Computed values

Formula  Symmetry  System  measured  Theory  Remark  Result
vacancy-ordered double perovskite Cs2WCl6  Fm-3m  -  volume 29.87 Å³/atom (293 K, diffraction)  r²SCAN  -  mean atomic volume 30.5 A^3/atom
tetragonal EuNi2As2  I4/mmm  (001) in-plane biaxial strain of -0.8%  -  PBE  -  largest local spin magnetic moment μ_spin 6.471 μ_B; energy relative to the unstrained structure 1.018 meV/atom; mean in-plane stress (negative in compression) -1.093 GPa
tetragonal V2ZnAl  P4/mmm  lattice parameters set to Mn2ZnAl values  -  PBEsol  -  theoretical electronic band gap 0.00 eV
trigonal Ge2Ga2S5  P-3m1  -  -  revTPSS  -  average DOS within approximately ±0.2 eV of the Fermi level 0.088 states/eV per atom
hexagonal WMoS2Se2  P-6m2  +3% (0001) biaxial strain, out-of-plane dimension fixed  -  GFN1-xTB (tight binding)  doubtful: it relaxed to a cell whose proportions differ from the given one's by over 8%  energy relative to the unstrained structure 19.08 meV/atom; mean in-plane stress (negative in compression) 5.293 GPa
trigonal Sn5Si3  P3m1  -  -  PET-OMAD-S (machine-learned potential)  -  softest optical mode frequency at q = 0 (negative if unstable) 11.95 cm⁻¹
monoclinic Hf2ZrTiO8  Pm  -  -  PET-OMAD-S+D3(BJ) (machine-learned potential)  -  mean atomic volume 10.8 A^3/atom
GaAlAs2  C2  -  -  PET-OMat-S (machine-learned potential)  -  ΔH_f -0.41 eV per atom